Computed values

compound  space group  system  theory  remark  calculated direct band gap [eV]  measured
CsTlI2  P-3m1  -  GW (G0W0 from PBE)  -  4.514  -
FeSeS  Pmn21, #31  biaxial ε_∥ = +1.2%, (100) plane  GW (G0W0 from PBEsol)  -  1.010  -
B2 rubidium iodide  -  at the lattice parameters of KI  HSE06@PBE  -  4.819  unstrained RbI (Fm-3m): optical gap = 5.7 eV (lowest absorption peak)
ordered ZnS0.5Se0.5  P3m1, #156  biaxial ε_∥ = +1.5%, (0001) plane  HSE06@PBE  -  2.532  -
K2BiNbO6  Fm-3m  -  DFT-PBE  -  0.217  -
ordered In0.5Ga0.5As  P3m1, #156  -  DFT-HSE06  -  0.441  In0.5Ga0.5As (alloy, F-43m): band gap = 0.72 eV (polycrystal, 300 K, direct, n = 5e16 to 2.5e18 cm-3, photoconductivity)
barium telluride  Fm-3m, #225  at the lattice parameters of EuTe  HSEsol  -  1.911  -
TaNbO5  P21/m, #11  biaxial ε_∥ = -1.5%, (001) plane  PBE0@PBE  -  5.183  -
ScInN2  Pm  +3% uniaxial strain along [100], other dimensions held  LDA (VWN)  -  1.390  -
TiO2-II  Pbcn  -  vdW-DF-cx  -  2.791  TiO2 (anatase, I41/amd): smallest direct gap = 3.5 eV
MoSeTe  P63mc, #186  -  HSE06@PBE  -  1.776  -
MgCd2STe2  Imm2, #44  biaxial ε_∥ = +1%, (100) plane  PBE+D3(BJ)  -  0.756  -
PbZnS2  P-6m2, #187  -  vdW-DF-C09  -  0.418  -
AlBN2  R3m  -  SCAN  -  4.544  -
RbBr2F  P4/mmm  -  DFT-PBEsol  -  1.564  -
ordered Si0.5Ge0.25Sn0.25  Pmm2, #25  shear strain of +1.5% between the [100] and [001] directions  PBE0  -  1.490  -
Mg6SeTe5  P3m1, #156  shear strain of +1.8% between the [1-100] and [0001] directions  LAK  -  2.800  -
MgSn5O6  Cm, #8  -  DFT-PBE  -  1.274  -
ordered Si0.5Sn0.5  P63mc, #186  +1% [1-100] uniaxial strain  DFT-PBE  doubtful: the gap is so narrow that the bands may be crossed or inverted  0.045  -
Pb3LaTa3O12  R3m, #160  -  PW91  -  3.041  -
InGa2AlAs4  Cm  -  HSE06@PBE  -  1.083  -
orthorhombic germanium selenide  -  +0.75% [001] uniaxial strain  DFT-HSE06  -  1.423  unstrained GeSe (Pnma): smallest direct gap = 1.15 eV (single crystal, room-temperature absorption)
CdZn2SSe2  P3m1, #156  -  PBE0  -  2.894  -
HfPtS4  -  freestanding sheet  HSE03  -  1.925  -
RbCaInP2  P-4m2  -  GW (G0W0 from PBE)  -  1.716  -
pyrite-type PtP2  Pa-3  -  HSE06@PBE  -  2.123  -
K2BaGeO4  I-4, #82  pressure: 3 GPa  HSE06@PBE  -  4.985  -
NbSeI2  -  freestanding sheet, +2.4% equibiaxial in-plane strain  DFT-r2SCAN  -  0.971  -
Zn4SSe2Te  Pmm2  +2% uniaxial strain along [100]  HSE03  -  1.908  -
ordered Ge0.125Si0.875  C2/m, #12  +1.5% biaxial strain parallel to (010), zero out-of-plane strain  DFT-PBEsol  -  0.499  -
h-boron nitride  -  +0.8% [11-20] uniaxial strain  HSE06@PBE  -  4.821  BN (hexagonal (layered), P63/mmc): smallest direct gap = 6.42 eV (film, 300 K, photocurrent excitation spectroscopy)
lithium metathioborate  R3m, #160  -  DFT-r2SCAN  -  1.496  -